{"compound": "rhombohedral CaSrNF", "space_group": "R3m, No. 160", "system": "+1% (0001) biaxial strain", "method": "GW (G0W0 from PBE)", "calculated band gap [eV]": 2.89}
{"compound": "ZrNBr", "space_group": "Pmmn", "system": "on the lattice of ZrNI", "method": "PBE+D3(BJ)", "total (electronic + ionic) dielectric constant": 17.8}
{"compound": "hexagonal Zr₂P (zirconium phosphide)", "space_group": "P6̄2m, No. 189", "method": "RPBE", "formation energy per atom [eV/atom]": -1.04}
{"compound": "wurtzite GaAs", "method": "HSE06+D3(BJ)", "calculated band gap [eV]": 1.41, "measured": "GaAs (zincblende, F-43m): band gap = 1.43 eV"}
{"compound": "cubic Er", "space_group": "Fm3̄m, No. 225", "system": "-0.8% strain applied along the [001] axis", "method": "DFT (PBEsol)", "theoretical density [g/cm³]": 9.182, "mean distance to the closest neighbouring atom [angstrom]": 3.491, "shortest bond length from Er to its first coordination sphere [angstrom]": 3.491, "longest center-to-vertex distance in the Er coordination polyhedron [angstrom]": 3.510, "⟨ε_⊥⟩ [%]": 0.299, "measured": "unstrained Er (hcp, P63/mmc): density = 9051 kg/m³, or 9.051 g/cm³ (293 K)"}
{"compound": "ZrSi3O8", "space_group": "P2/m", "method": "DFT (PBE)", "mean bond length between the Si site and its 6 nearest neighbours [angstrom]": 1.826}
{"compound": "2H-PbI2", "space_group": "P-3m1", "system": "-2.25% biaxial strain in the (0001) plane, other dimensions held", "method": "PBE0", "calculated band gap [eV]": 3.44, "measured": "unstrained PbI2 (hexagonal, P-3m1): band gap = 2.3 eV (300 K, direct)"}
{"compound": "Ta5NbN6", "space_group": "Cm", "system": "-1% uniaxial strain along [010]", "method": "PET-OMat-S (machine-learned potential)", "average volume per atom [Å3/atom]": 11.5}
{"compound": "tetragonal Ba₂ZrTiO₆ (barium zirconium titanium oxide)", "space_group": "P4mm, No. 99", "system": "+2% biaxial strain in (001), no Poisson relaxation", "method": "DFT (PBE)", "CBM effective mass [m₀]": 0.69}
{"compound": "orthorhombic KCu₂NbSe₄ (potassium copper niobium selenide)", "space_group": "Ama2, No. 40", "system": "-1.6% (001) biaxial strain", "method": "DFT (PBE)", "calculated band gap [eV]": 1.44}
{"compound": "SnMgO2", "space_group": "P4mm", "method": "PBE+D3(BJ)", "average volume per atom [Å3/atom]": 17.1}
{"compound": "cubic intermetallic Ru₃RhAl₄", "space_group": "Im3̄m, No. 229", "method": "DFT (PBEsol)", "remark": "doubtful", "DOS within ~0.4 eV of E_F [states/eV per atom]": 0.636}
{"compound": "tetragonal Ba₂BiTaO₆ (barium bismuth tantalum oxide)", "space_group": "P4/mmm, No. 123", "system": "2.5 GPa", "method": "DFT (PBE)", "DOS within ~0.2 eV of E_F [states/eV per atom]": 0.085}
{"compound": "monoclinic W₃Ti₂Si₄ (tungsten titanium silicide)", "space_group": "C2/m, No. 12", "method": "DFT (PBEsol)", "DOS within ~0.2 eV of E_F [states/eV per atom]": 0.545}
{"compound": "trigonal ordered Cd₀.₅Zn₀.₅Te", "space_group": "P3m1, No. 156", "system": "+0.5% (0001) biaxial strain", "method": "bond-order (force field)", "remark": "without LO-TO splitting", "highest optical phonon frequency at Γ [cm^-1]": 224}
{"compound": "monoclinic TiWNi₂Si₄ (titanium tungsten nickel silicide)", "space_group": "P2/m, No. 10", "method": "DFT (PBE)", "DOS within ~0.2 eV of E_F [states/eV per atom]": 0.461}
{"compound": "orthorhombic V₂HfMoS₈ (vanadium hafnium molybdenum sulfide)", "space_group": "Cmmm, No. 65", "method": "SCAN", "DOS within ~0.4 eV of E_F [states/eV per atom]": 0.434, "spin polarization near the Fermi level [%]": 65.69, "largest atomic spin magnetic moment [Bohr magnetons]": 1.500}
{"compound": "AlGaP2", "space_group": "R3m", "method": "GFN1-xTB (tight binding)", "configurational energy (P4̄m2 ordering taken as zero) [meV atom⁻¹]": 3.845}
{"compound": "tetragonal intermetallic Co₂Cu", "space_group": "I4/mmm, No. 139", "method": "EAM (force field)", "C44 [GPa]": 94.49, "Poisson's ratio ν_H in the Hill approximation": 0.324, "aggregate compressional wave velocity V_P [km/s]": 5.167, "transverse wave speed c_T in a polycrystalline solid [km/s]": 2.639, "Debye temperature Θ_D from the average sound velocity [K]": 391.6}
{"compound": "FeI2", "space_group": "P-3m1", "method": "r2SCAN+rVV10", "average volume per atom [Å3/atom]": 31.1}
{"compound": "La2Cu2ZnSn", "space_group": "Pc", "method": "r2SCAN meta-GGA", "calculated band gap [eV]": 0.00}
{"compound": "In3GaTe4", "space_group": "I-42m", "method": "DFT (PBEsol)", "remark": "without LO-TO splitting", "highest optical phonon frequency at Γ [cm^-1]": 203}
{"compound": "trigonal Ti₃Nb₃C₄ (titanium niobium carbide)", "space_group": "P3m1, No. 156", "method": "DFT (PBE)", "DOS within ~0.2 eV of E_F [states/eV per atom]": 0.608}
{"compound": "CdCl₂ (cadmium chloride)", "system": "nanosheet, in-plane uniaxial ε = +2%, ⊥ shortest lattice translation", "method": "HSE06 hybrid DFT", "conduction band minimum below the vacuum level [eV]": 3.59}
{"compound": "Rb2CuCl4", "space_group": "Cmce", "system": "+1% biaxial strain in the (001) plane", "method": "vdW-DF-cx", "largest atomic spin magnetic moment [Bohr magnetons]": 0.452}
{"compound": "monoclinic VSnAs₂Cl₂", "space_group": "P2/m, No. 10", "system": "0.5 GPa", "method": "HSE06 hybrid DFT", "net magnetization [μB/atom]": 0.24}
{"compound": "WSSe", "space_group": "P-6m2", "system": "at 3 GPa", "method": "PBE+D3(BJ)", "remark": "without LO-TO splitting", "highest optical phonon frequency at Γ [cm^-1]": 436, "measured": "WSSe (P3m1): highest zone-centre phonon = 422 cm⁻¹ (film, 1 layer, 10 K, Raman)"}
{"compound": "monoclinic FeCoNi₂Si₈ (iron cobalt nickel silicide)", "space_group": "Cm, No. 8", "method": "SevenNet-0 (machine-learned potential)", "remark": "without LO-TO splitting", "highest optical phonon frequency at Γ [cm^-1]": 372}
{"compound": "orthorhombic ordered Mg₀.₇₅Hg₀.₂₅O", "space_group": "Cmmm, No. 65", "method": "HSE06@PBE", "calculated band gap [eV]": 2.06}
{"compound": "MnP-type NiSi", "space_group": "Pnma, No. 62", "system": "-2.4% biaxial strain in (010), no Poisson relaxation", "method": "DFT (PBE)", "DOS within ~0.2 eV of E_F [states/eV per atom]": 0.233}
{"compound": "monoclinic Ta₂WCN₂", "space_group": "Pm, No. 6", "system": "+2.4% (010) biaxial strain", "method": "DFT (PBE)", "DOS within ~0.2 eV of E_F [states/eV per atom]": 0.148, "elastic strain energy [meV atom⁻¹]": 25.70, "direction-averaged in-plane stress σ_ip (positive for tension) [GPa]": 14.95}
{"compound": "1T-SnSe₂", "system": "+1% strain applied along the [112̄0] axis", "method": "PBE+D3(BJ)", "⟨ε_⊥⟩ [%]": -0.293}